Computed values

zinc-blende ZnS; DFT-r2SCAN; CB to CB+1 separation ΔE at the CBM k-point 4.16 eV; closest approach in energy of the top valence band to the next lower band around the VBM 0.00 eV; hole effective mass in the lightest direction 0.76 m_0; hole effective mass in the heaviest direction 0.76 m_0; depth of the highest opposite-spin valence state below the valence band maximum 0.00 eV; vertical energy spacing from the valence band edge to the next band below 0.00 eV [observed: hole mass = 0.59 m_e (zincblende, 300 K)]
CaB2C6 [Amm2]; DFT-r2SCAN; CB to CB+1 separation ΔE at the CBM k-point 2.65 eV; closest approach in energy of the top valence band to the next lower band around the VBM 2.94 eV; hole effective mass in the lightest direction 0.12 m_0; hole effective mass in the heaviest direction 2.78 m_0; depth of the highest opposite-spin valence state below the valence band maximum 0.00 eV
BaS3 [P-421m, No. 113]; r2SCAN+rVV10; CB to CB+1 separation ΔE at the CBM k-point 0.20 eV; closest approach in energy of the top valence band to the next lower band around the VBM 0.00 eV; hole effective mass in the lightest direction 1.39 m_0; hole effective mass in the heaviest direction 1.58 m_0; depth of the highest opposite-spin valence state below the valence band maximum 0.00 eV; vertical energy spacing from the valence band edge to the next band below 0.00 eV
brownmillerite Sr2In2O5 [Ima2, No. 46]; r2SCAN+rVV10; CB to CB+1 separation ΔE at the CBM k-point 2.88 eV; closest approach in energy of the top valence band to the next lower band around the VBM 0.72 eV; hole effective mass in the lightest direction 0.41 m_0; depth of the highest opposite-spin valence state below the valence band maximum 0.00 eV; vertical energy spacing from the valence band edge to the next band below 0.79 eV
Sm3SbO3 [C2/m, No. 12]; r2SCAN+rVV10; CB to CB+1 separation ΔE at the CBM k-point 0.40 eV; closest approach in energy of the top valence band to the next lower band around the VBM 0.05 eV; hole effective mass in the lightest direction 0.12 m_0; hole effective mass in the heaviest direction 5.15 m_0; depth of the highest opposite-spin valence state below the valence band maximum 0.00 eV; vertical energy spacing from the valence band edge to the next band below 0.19 eV
Na2TiP2 [Ibam, No. 72]; DFT-r2SCAN; CB to CB+1 separation ΔE at the CBM k-point 0.18 eV; closest approach in energy of the top valence band to the next lower band around the VBM 0.77 eV; hole effective mass in the lightest direction 0.32 m_0; hole effective mass in the heaviest direction 9.12 m_0; depth of the highest opposite-spin valence state below the valence band maximum 0.00 eV; vertical energy spacing from the valence band edge to the next band below 1.06 eV
YCuTe2 [P3m1, No. 156]; r2SCAN+rVV10; CB to CB+1 separation ΔE at the CBM k-point 1.87 eV; closest approach in energy of the top valence band to the next lower band around the VBM 0.00 eV; hole effective mass in the lightest direction 0.28 m_0; hole effective mass in the heaviest direction 0.61 m_0; depth of the highest opposite-spin valence state below the valence band maximum 0.00 eV; vertical energy spacing from the valence band edge to the next band below 0.02 eV
KSbO3 [R-3, No. 148]; DFT-r2SCAN; CB to CB+1 separation ΔE at the CBM k-point 2.89 eV; closest approach in energy of the top valence band to the next lower band around the VBM 0.00 eV; hole effective mass in the lightest direction 6.49 m_0; hole effective mass in the heaviest direction 19.83 m_0; depth of the highest opposite-spin valence state below the valence band maximum 0.00 eV; vertical energy spacing from the valence band edge to the next band below 0.13 eV
cristobalite-type BAsO4 [I-4]; r2SCAN+rVV10; CB to CB+1 separation ΔE at the CBM k-point 2.98 eV; closest approach in energy of the top valence band to the next lower band around the VBM 0.00 eV; hole effective mass in the lightest direction 2.55 m_0; hole effective mass in the heaviest direction 3.39 m_0; depth of the highest opposite-spin valence state below the valence band maximum 0.00 eV; vertical energy spacing from the valence band edge to the next band below 0.30 eV
Ca2SbH [P4/nmm, No. 129]; r2SCAN+rVV10; CB to CB+1 separation ΔE at the CBM k-point 0.00 eV; closest approach in energy of the top valence band to the next lower band around the VBM 0.27 eV; hole effective mass in the lightest direction 0.21 m_0; hole effective mass in the heaviest direction 0.98 m_0; depth of the highest opposite-spin valence state below the valence band maximum 0.00 eV; vertical energy spacing from the valence band edge to the next band below 0.36 eV
MgAl2O4 spinel [Fd-3m, No. 227]; r2SCAN+rVV10; CB to CB+1 separation ΔE at the CBM k-point 2.84 eV; closest approach in energy of the top valence band to the next lower band around the VBM 0.00 eV; hole effective mass in the lightest direction 3.76 m_0; hole effective mass in the heaviest direction 3.76 m_0; depth of the highest opposite-spin valence state below the valence band maximum 0.00 eV; vertical energy spacing from the valence band edge to the next band below 0.07 eV
In4SiS4 [Pa-3, No. 205]; DFT-r2SCAN; CB to CB+1 separation ΔE at the CBM k-point 0.79 eV; closest approach in energy of the top valence band to the next lower band around the VBM 0.00 eV; hole effective mass in the lightest direction 1.36 m_0; hole effective mass in the heaviest direction 1.36 m_0; depth of the highest opposite-spin valence state below the valence band maximum 0.00 eV; vertical energy spacing from the valence band edge to the next band below 0.00 eV
perovskite SrHfS3; DFT-r2SCAN; CB to CB+1 separation ΔE at the CBM k-point 0.01 eV; closest approach in energy of the top valence band to the next lower band around the VBM 0.00 eV; hole effective mass in the lightest direction 0.50 m_0; hole effective mass in the heaviest direction 0.88 m_0; depth of the highest opposite-spin valence state below the valence band maximum 0.00 eV; vertical energy spacing from the valence band edge to the next band below 0.04 eV
BaSiN2 [Cmce, No. 64]; DFT-r2SCAN; CB to CB+1 separation ΔE at the CBM k-point 0.36 eV; closest approach in energy of the top valence band to the next lower band around the VBM 0.19 eV; hole effective mass in the lightest direction 0.67 m_0; hole effective mass in the heaviest direction 5.56 m_0; depth of the highest opposite-spin valence state below the valence band maximum 0.00 eV; vertical energy spacing from the valence band edge to the next band below 0.38 eV
wurtzite InP [P63mc]; r2SCAN+rVV10; CB to CB+1 separation ΔE at the CBM k-point 0.41 eV; closest approach in energy of the top valence band to the next lower band around the VBM 0.00 eV; hole effective mass in the lightest direction 0.62 m_0; hole effective mass in the heaviest direction 0.98 m_0; depth of the highest opposite-spin valence state below the valence band maximum 0.00 eV; vertical energy spacing from the valence band edge to the next band below 0.00 eV [observed: InP (P63mc): hole mass = 0.25 m_e (nanostructure, in the basal plane, magneto-photoluminescence up to 29 T)]
orthorhombic perovskite BiInO3 [Pna21, No. 33]; r2SCAN+rVV10; CB to CB+1 separation ΔE at the CBM k-point 0.12 eV; closest approach in energy of the top valence band to the next lower band around the VBM 0.00 eV; hole effective mass in the lightest direction 2.05 m_0; hole effective mass in the heaviest direction 3.96 m_0; depth of the highest opposite-spin valence state below the valence band maximum 0.00 eV; vertical energy spacing from the valence band edge to the next band below 0.00 eV